First-principles data

tetragonal RhCuAl₄ in I422 by DFT (PBE) -> computed bandgap energy 0.00 eV
monoclinic Bi₂InSbS₂Te₄ in Pm, nanosheet, 3 layers by HSE06@PBE -> computed bandgap energy 0.72 eV
Mg2PCl in P-6m2, (11-20) surface, 6.7 Å film by PBE0@PBE -> computed bandgap energy 3.13 eV
marcasite-type RuSb₂, (010) face, 13.3 Å film by DFT (PBEsol) -> computed bandgap energy 0.00 eV; vs measured: bulk RuSb2 (Pnnm): band gap 0.33 eV (electrical transport)
Ge2NBr, sheet by HSEsol -> computed bandgap energy 1.50 eV
trigonal CdHgTe₂ in P3m1, (112̄0) face, 9.2 Å film by rSCAN -> computed bandgap energy 1.44 eV
trigonal K₂PdC₂ in P3̄m1, (112̄0) face, 10.4 Å film by DFT (LDA) -> computed bandgap energy 1.20 eV; vs measured: K2PdC2 (P-3m1): optical gap 2.55 eV (at the absorption edge's inflection point, at an unstated temperature, by diffuse reflectance, on a powder)
In6Te5S, sheet by RPBE -> computed bandgap energy 1.89 eV
KAlTe2 in I4/mcm by PBEsol0 -> computed bandgap energy 2.96 eV
rock-salt MnO, (001) face, 8.7 Å film by DFT (PBEsol) (remark: not the ground state) -> computed bandgap energy 0.00 eV; vs measured: bulk MnO (Fm-3m): band gap 3.7 eV
Hf3S5Te, sheet by hybrid DFT (HSE06) -> computed bandgap energy 0.80 eV
W2Se3S in Cm, sheet, 1 layer by optB88-vdW -> computed bandgap energy 1.67 eV
zinc-blende SnC in F4̄3m, (110) face, 7.1 Å film, hydrogen-capped by DFT (r2SCAN) -> computed bandgap energy 2.45 eV
galena (PbS) in Fm-3m, (110) surface, 4.2 Å film by hybrid DFT (HSE06) -> computed bandgap energy 2.48 eV; vs measured: bulk PbS (NaCl type, Fm-3m): band gap 0.42 eV
CsCl-type IrAl, (110) face, 10.6 Å film by DFT (LDA) -> computed bandgap energy 0.00 eV
monoclinic AlGaCl₆ in C2, nanosheet, 1 layer by PBE0@PBE -> computed bandgap energy 6.11 eV
GeSb2Se2Te2 in R-3m, (10-11) surface, 3.5 Å film by DFT (PBEsol) -> computed bandgap energy 0.00 eV
Zr3RuW2Si3, (010) film, about 12 Å thick ({10-10} on the underlying hexagonal axes), with Ti for the outermost Si by hybrid DFT (HSE06) -> computed bandgap energy 0.00 eV
ZrTiSi2 in Pmc21, (010) surface, 10.4 Å film by DFT (PBE) -> computed bandgap energy 0.00 eV
orthorhombic Ge₂Si in Imma, (100) face, 4.0 Å film, hydrogen-capped by HSE06@PBE -> computed bandgap energy 2.86 eV
B2 HfRu in Pm-3m, (110) surface, 4.5 Å film by DFT (PBEsol) -> computed bandgap energy 0.00 eV
rhombohedral GaAlPSb in R3m, (112̄0) face, 4.1 Å film by DFT (PBEsol) -> computed bandgap energy 1.62 eV
monoclinic Sr₂HfZrO₆ in P2₁/c, (001) face, 8.8 Å film by r2SCAN+rVV10 -> computed bandgap energy 4.03 eV
tetragonal CdZn₄Se₅ in I4̄m2 by DFT (PBEsol) -> computed bandgap energy 0.98 eV; vs measured: Cd0.2Zn0.8Se (alloy, zincblende, F-43m): band gap 2.37 eV (film, 300 K, spectroscopic ellipsometry)
AuAlS3 in Cc, (010) surface, 22.5 Å film by HSE06@PBE (remark: doubtful: the step to a band edge, which was taken from another method's bands, may not hold here) -> computed bandgap energy 1.03 eV
layered α-LiAlO₂ by PBE+D3(BJ) -> computed bandgap energy 6.40 eV
tetragonal Bi₂OSe₂ in P4/nmm by DFT (PBEsol) -> computed bandgap energy 0.73 eV
monoclinic Ti₃VO₈ in C2/m by DFT (r2SCAN) (remark: doubtful: so small a gap may close between the k-points) -> computed bandgap energy 0.09 eV
rock-salt InN by DFT (PBE) (remark: doubtful: so small a gap may close between the k-points) -> computed bandgap energy 0.04 eV; vs measured: InN (P63mc): band gap 0.71 eV (10 K)
rhombohedral SiSn in R3̄m, (0001) face, 13.7 Å film, hydrogen-capped by HSE06@PBE -> computed bandgap energy 1.19 eV
alpha-V₂O₅ in Pmmn, (010) face, 17.3 Å film by DFT (PBE) -> computed bandgap energy 0.99 eV; vs measured: bulk V2O5 (orthorhombic layered (Pmmn)): optical gap 2.38 eV (optical reflectance)
trigonal InAl₂P₃ in P3m1 by DFT (LDA) -> computed bandgap energy 1.25 eV